First-principles data

PET-OMAD-S (machine-learned potential) predicts that CdSnSiGeO₇ (P1, no. 1) (+2.4% axial strain in the [010] direction) has a volume of 12.6 A^3/atom. PET-OMat-S (machine-learned potential) gives spinel iron thiochromite (pressure: 10 GPa) a volume of 15.4 A^3/atom. In experiments on FeCr2S4 (Fd-3m) at ambient pressure, the volume is 17.83 Å³/atom (diffraction). GGA-PBEsol gives MgZnSi₂O₆ (Cm, no. 8) ((100) biaxial strain, ε = +1.5%) a strain energy per atom of 4.218 meV/atom and a mean in-plane stress σ∥ (positive = tensile) of 4.502 GPa. r²SCAN gives akimotoite (MgSiO3) (R-3) (remark: doubtful) a direction-averaged hole mass mh (harmonic mean) of 2.259 mₑ. GGA-PBE gives Ni₂TeO (P4/mmm, no. 123) (remark: not the ground state) a DOS within ~0.2 eV of EF of 0.843 states/eV per atom, a ⟨vF⟩ of 4.338 10⁵ m/s, a spin polarisation near the Fermi level of -19.72 % and a maximum atom-resolved spin moment of 0.771 Bohr magnetons. MACE-MPA-0+D3(BJ) (machine-learned potential) gives In3GaP3As (Ima2) a configurational energy (Pm ordering taken as zero) of -9.982 meV/atom. PET-MAD-S 1.6 (machine-learned potential) gives rutile SnO2 (P42/mnm) (-1.6% biaxial strain in the (001) plane) a strain energy per atom of 6.360 meV/atom and a mean in-plane stress σ∥ (positive = tensile) of -5.393 GPa. r2SCAN+D4 predicts that BeO (F-43m) has a G_Hill of 166.6 GPa, a Young's modulus E in the Hill approximation of 400.3 GPa, a C11 of 360.9 GPa, a C12 of 154.6 GPa and a C44 of 229.8 GPa. Experimentally, BeO (P63mc) has a shear modulus of 162 GPa and a Young's modulus of 400 GPa (ceramic, hot-pressed). GGA-PBE predicts that WMoN₂ (P-3m1, no. 164) (+2.4% biaxial strain in (10-10), no Poisson relaxation) has a nearest-neighbor distance averaged over all atoms of 2.217 Å, a minimum first-shell coordination distance d_min of Mo of 2.230 Å and a maximum first-shell Mo–neighbour separation r_max of 2.237 Å. GGA-PBE predicts that Ti2Si3C5 (P3m1) (-1% uniaxial strain along [0001]) (remark: doubtful) has a direction-averaged hole mass mh (harmonic mean) of 2.186 mₑ. r²SCAN gives HfZr₃O₈ (Pmm2, no. 25) ((100) biaxial strain, ε = +0.8%) a maximum first-shell Hf–neighbour separation r_max of 2.062 Å and an out-of-plane strain normal to (100) of -0.613 %. GGA-PBEsol gives CsAu (Pm-3m) (-0.75% uniaxial strain along [111]) a calculated energy gap of 0.69 eV. Measurements on unstrained CsAu (CsCl type, Pm-3m) find an optical gap of 2.6 eV (298 K). MS2 predicts that B2 VMn has a calculated energy gap of 0.00 eV. r²SCAN predicts that cubic perovskite strontium hafnium oxide (remark: doubtful) has a direction-averaged hole mass mh (harmonic mean) of 1.288 mₑ. MACE-MPA-0 (machine-learned potential) predicts that PbHg₅Se₆ (P3m1, no. 156) (remark: without LO-TO splitting) has a highest phonon wavenumber at q = 0 (without LO–TO splitting) of 152 cm^-1. GGA-PBEsol gives Pb₂SeTe (Pmc2₁, no. 26) ((100) biaxial strain, ε = +1.5%) (remark: doubtful) a strain energy per atom of 2.623 meV/atom. GGA-PBE gives Mg₃Cd₄O₇ (R3m, no. 160) a D_calc of 5.045 g cm⁻³, a nearest-neighbor distance averaged over all atoms of 2.093 Å, an a of 3.446 Å, a lattice parameter c of 60.93 Å and a ⟨d⟩ from the Cd site to its 4 NNs of 2.201 Å. SevenNet-0+D3(BJ) (machine-learned potential) predicts that La2YTaO7 (Cmmm) has a lowest zone-center optical phonon frequency (negative if imaginary) of -108.6 cm^-1. PW91 predicts that TiN (titanium mononitride) (Fm-3m, no. 225) (lattice fixed to that of ZrN) has a DOS within ~0.2 eV of EF of 0.589 states/eV per atom and a ⟨vF⟩ of 5.425 10⁵ m/s. LDA gives TiMoSi₄ (Amm2, no. 38) ((001) biaxial strain, ε = +1%) a DOS within ~0.2 eV of EF of 0.645 states/eV per atom. PBE0 gives GaAl₃P₂As₂ (R3m, no. 160) a calculated energy gap of 2.61 eV. GGA-PBEsol predicts that Zr₂AlC MAX phase has an E_f of -0.71 eV atom⁻¹. MACE-MPA-0 (machine-learned potential) gives TaMoIr3Co3 (Pm) a volume of 13.5 A^3/atom. LAK gives FeB (iron monoboride) (Pnma, no. 62) a calculated energy gap of 0.00 eV. Measurements on FeB (Pnma) find a band gap of 0 eV (a metal, no gap).